DFT results

HSE06 predicts that tetragonal CsN3 has a computed band gap of 5.49 eV. r2SCAN+rVV10 gives the (100) surface of Zn6SbAs3 (space group Ia-3) a surface energy of 0.64 J/m2. r2SCAN+rVV10 predicts that Fe2ZrS7 (space group Pmn21) has a formation energy of -0.87 eV/atom. the learned potential PET-MAD, at its own relaxed structure and not DFT's predicts that ZnBaO2 (space group Pna2_1) has a volume in a learned potential, at its own relaxed structure of 17.01 Å³ per atom, a formation energy in a learned potential, at its own relaxed structures of -2.213 eV per atom and an energy above rivals in a learned potential, at its own relaxed structures of 81 meV per atom. As measured, ZnBaO2 (P3121) has a volume of 16.84 Å³/atom (diffraction). r2SCAN+U+rVV10 predicts that WTa2FeO6F6 (space group R-3) has a formation energy of -2.93 eV/atom. AFQMC on cohesion (with the RPA's size correction) predicts that ScYO3 (space group R3c) has a cohesive energy by AFQMC of 7.17 eV per atom and a share of the cohesive energy that comes from correlation of 29 %. r²SCAN gives AlAuMn2 (space group F-43m) a formation energy of -0.28 eV/atom. r2SCAN+rVV10 predicts that a (001)-oriented surface of C28H26O4N8S14 (space group P-1) has a surface energy of 0.17 J/m2. r2SCAN+rVV10 gives MnS (space group P6_3/mmc) a computed band gap of 1.02 eV. r²SCAN gives the (100) surface of Rb2AuBi (space group Cmcm) a surface energy of 0.18 J/m2. r²SCAN gives NbZr2SrN5 (space group Cmcm) a formation energy of -1.50 eV/atom. r²SCAN predicts that VMgO2 (space group R-3m) (elements: metals) has an energy of the cheapest swap of two unlike atoms of 0.32 eV. r²SCAN predicts that Rb3AsTeS3 (space group Pnma) has a bulk modulus of 8 GPa. r2SCAN+U predicts that Mn3SiO8 (space group Pmc2_1) has a computed least direct gap of 2.31 eV. r²SCAN predicts that a (100)-oriented surface of ScRbFr2F6 (space group Fm-3m) has a surface energy of 0.33 J/m2. r²SCAN gives a (102)-oriented surface of WHfSi (space group Pnma) a surface energy of 2.82 J/m2. r2SCAN+rVV10 gives VBi2Te5 (space group P-3m1) (remark: the magnetic order is undecided) a magnetic moment of 0.38 μB/atom. r²SCAN gives P2SeS4 (space group I-4) a shear modulus of 10 GPa and a Young's modulus of 25 GPa. r2SCAN+rVV10 gives WNiCu2S6 (space group P2_1) a computed band gap of 0.77 eV. r2SCAN+rVV10 predicts that Ga2TeF4 (space group Pc) has a density of 4.97 g/cm³, an energy above competing phases of 44 meV/atom and a cohesive energy of 4.02 eV/atom. r2SCAN+U predicts that Fe11O16 (space group P6_3mc) has a largest atomic moment of 3.91 μB, a magnetisation of 0.56 T and a lead of parallel spins over the best other order of -218 meV per magnetic atom. r2SCAN+DMFT at 600 K with a fixed double counting, paramagnetic predicts that RhFe3NbHf (space group P4mm) has a paramagnet's gap by DMFT of 0.0 eV, a largest instantaneous local moment along one axis by DMFT of 2.54 μB and a paramagnet's largest lasting local moment along one axis by DMFT of 2.18 μB. r²SCAN predicts that Nb7Mg9O24 (space group R3) has a magnetic moment of 0.12 μB/atom. r2SCAN+U gives spinel Fe2MnO4 (space group Fd-3m) a magnetic moment of 0.71 μB/atom. In the lab, Fe2MnO4 (Fd-3m) shows a saturation moment per atom of 0.657 μB (spinel, approximate).